Computed values

Compound; Space group; System; Functional; Remark; Result; measured
alpha-SnO; P4/nmm; (001) in-plane biaxial strain of -1.5%; DFT-LDA; doubtful: it includes the strain energy of another functional's geometry; strain-induced change in total energy -7.269 meV/atom; -
Li-Be-Bi compound LiBeBi; P6_3/mmc; -; DFT-LDA; -; computed electronic band gap 0.8 eV; -
ScGaAl2O6 (scandium gallium aluminum oxide); R3; (0001) in-plane biaxial strain of +3%; DFT (PBEsol); -; "strain-induced change in total energy 23.04 meV/atom; mean in-plane stress σ_∥ (positive = tensile) 12.33 GPa"; -
β′-AgMg; -; -; DFT-LDA; -; "mean density of states in a window of roughly ±0.2 eV centred on E_F 0.266 states/eV per atom; average band velocity magnitude at E_F 13.42 10⁵ m/s"; -
NaInS2; R-3m; +2% biaxial strain in the (0001) plane; DFT-LDA; -; mean atomic volume 20 Å3/atom; unstrained NaInS2 (R-3m): volume = 20.76 Å³/atom (diffraction)
Al2AsSb; Pmn2_1; [010] axis strained uniaxially by -1.5%; PBE+D3(BJ); -; hole eff. mass (directional harmonic avg.) 0.328 m0; -
RuPdSi4 (ruthenium palladium silicide); R-3m; -; DFT (PBEsol); -; "mass density 5.799 g/cc; mean NN distance 2.432 angstrom; unit cell dimension a 4.008 angstrom; cell length c 19.75 angstrom; avg. NN distance at the Pd site (8 neighbors) 2.486 angstrom"; -
La4PdNiO8; C2/m; at 4.5 GPa; DFT (PBEsol); not the ground state; "mean density of states in a window of roughly ±0.4 eV centred on E_F 0.161 states/eV per atom; spin polarization near the Fermi level -19.88 %; maximum local spin moment 0.812 μ_B"; -